Compound	Symmetry	System	expt.	Theory	Remark	Result
HfNiSi	F-43m	-	-	PET-OMat-S (machine-learned potential)	-	lowest optical-branch frequency at the BZ center (negative for an imaginary mode) 241.6 cm⁻¹
(100) GaAl2As3 surface	I-4m2	8.0 Å thin film	-	HSE06@PBE	-	calculated E_gap 1.7 eV
Si4GeC3	P-43m	P substituting for Ge, 1 in 4	-	PBE	-	density of states N(E) averaged over approximately E_F ± 0.4 eV 0.048 states/eV per atom
VNbO4	F222	-	-	vdW-DF-cx	-	calculated E_gap 0.0 eV
Sr3P4	Cc	S substituting for P (8-fold site), 1 in 16	-	PBE	doubtful	total spin magnetic moment of the cell 0.340 μ_B; largest local magnetic moment (spin contribution) 0.047 μ_B
(110) ZrPtGe surface	F-43m	4.3 Å thin film	-	PBEsol	doubtful: the gap is so narrow that the bands may be crossed or inverted	calculated E_gap 0.1 eV
TaMoSe4	P-6m2	neutral Ta self-interstitial (Ta_i), 24 atoms per supercell	-	PBE+D3(BJ)	-	density of states N(E) averaged over approximately E_F ± 0.4 eV 0.287 states/eV per atom
(11-20) CdZnNCl surface	R3m	5.2 Å thin film	-	PBEsol	-	E_vac − E_CBM 4.1 eV
(110) ordered Hf0.5Ti0.5O2 surface	Pmc21	7.1 Å thin film	-	PBEsol	-	E_vac − E_CBM 4.0 eV
(001) α-plumbous fluoride surface	Pnma	11.7 Å thin film	-	CHGNet 0.3.0 (machine-learned potential)	-	surface energy σ 0.2 J/m²
(11-20) ordered Ga0.5Al0.5N surface	R3m	6.3 Å thin film	-	PBE	-	E_vac − E_CBM 3.7 eV
PtPd3Ni2Si3	Amm2	-	-	MACE-MPA-0 (machine-learned potential)	-	G_Hill 59.94 GPa; E_VRH 161.6 GPa; Voigt-Reuss-Hill Poisson ratio ν_VRH 0.348; longitudinal sound velocity v_l (polycrystalline) 5.113 km/s; aggregate shear-wave velocity V_S 2.466 km/s; Debye temperature from elastic wave velocities 347.4 K
SnPtSe4	P2/m	sheet, 2 layers	-	PBE+D3(BJ)	-	mean NN distance 2.561 angstrom; separation of the outermost nuclei along the surface normal 8.438 angstrom; average spacing between neighboring layers 5.413 angstrom
Hf2ZrSe6	C2/m	-	-	LDA	doubtful: it includes the strain energy of another functional's geometry	enthalpy of formation -1.4 eV per atom
TaW7N8	Pm	Bi substituting for W (site 1 of 7), 1 in 14	-	r2SCAN	-	substitution energy -0.4 eV
MgZn5O6	C2	-	-	MACE-MPA-0 (machine-learned potential)	without LO-TO splitting	top zone-centre optical mode 518 cm⁻¹
InN (indium mononitride)	-	(10-10)-oriented surface, 15.5 Å thin film	-	PBE	-	surface energy σ 1.2 J/m²
InGa2Al3As5P	Cm	-	-	GFN1-xTB (tight binding)	-	Γ-point frequency of the computational cell's topmost phonon branch 395.2 cm⁻¹; energy relative to the composition-weighted average of InGa2Al3P6 and InGa2Al3As6 in their Cm forms -14.31 meV atom⁻¹
(110) ordered Mg0.5Zn0.5O surface	P4/mmm	12.6 Å thin film	Mg0.5Zn0.5O (alloy, P63mc): band gap = 4.5 eV (film)	LDA	-	calculated lowest direct bandgap 2.906 eV
TaNbRe2Si8	P-1	-	-	LDA	-	calculated E_gap 0.0 eV
NaScCl4	Pbcn	Se on the Cl site (Se_Cl) (next to 1 Sc), 1 out of 16	-	PBE	-	lattice parameter a 6.337 angstrom; b-axis length 15.71 angstrom; c lattice constant 6.452 angstrom; mean dopant–nearest-neighbour distance 2.612 angstrom; volumetric strain based on volume per atom 1.039 %
Nb2CoCuSn2	P3m1	(11-20) surface, 6.5 Å film	-	PBE	-	WF 4.5 eV
(10-10) NiFe surface	R-3m	4.3 Å thin film	-	PBE	-	magnetic moment 1.8 μB per atom
(100) Li2Mg surface	Cmcm	7.3 Å thin film	-	PBE+D3(BJ)	-	WF 3.6 eV
GaP (gallium monophosphide)	-	(110)-oriented surface, 7.7 Å thin film	electron affinity = 3.45 eV (single crystal, (110) face, cleaved surface, approximate preliminary value, photoemission)	HSE06@PBE	-	E_vac − E_CBM 3.9 eV
PtPdSe4	P2/m	I on the Se site (I_Se) (next to 1 Pd and 2 Pt), 1 out of 16	-	LDA	-	density of states N(E) averaged over approximately E_F ± 0.4 eV 0.388 states/eV per atom
(111) Cu3Au-type PdCu3 surface	-	4.3 Å thin film	-	PBE	-	mean NN distance 2.588 angstrom; vertical distance between the film's topmost and bottommost nuclei 2.111 angstrom; closest atom–atom distance 2.579 angstrom
(010) FeNiB2 surface	P21/m	6.0 Å thin film	-	PBE	doubtful	calculated E_gap 0.0 eV
(100) Li2BaSi surface	Pmmn	9.3 Å thin film	-	PBE	-	mean NN distance 2.783 angstrom; vertical distance between the film's topmost and bottommost nuclei 7.093 angstrom; closest atom–atom distance 2.560 angstrom
YScInN3	P3m1	neutral Y vacancy defect (v_Y), 24 atoms per supercell	-	r2SCAN	-	average outward relaxation of the first-neighbor shell around the defect 0.134 angstrom; maximum host-atom displacement Δr_max 0.154 angstrom
InSc2GaAl2N6	Cm	-	-	PBE	-	mean Ga–neighbor distance (4 nearest neighbors) 2.020 angstrom; mean Sc–neighbor distance (4 nearest neighbors) 2.093 angstrom
C1b NiMnSb	-	neutral Ni vacancy defect (v_Ni), 24 atoms per supercell	-	revPBE	-	density of states N(E) averaged over approximately E_F ± 0.4 eV 0.337 states/eV per atom; spin polarisation of the electronic states near the Fermi level 55.85 %; total spin magnetic moment of the cell 32.16 μ_B; largest local magnetic moment (spin contribution) 3.826 μ_B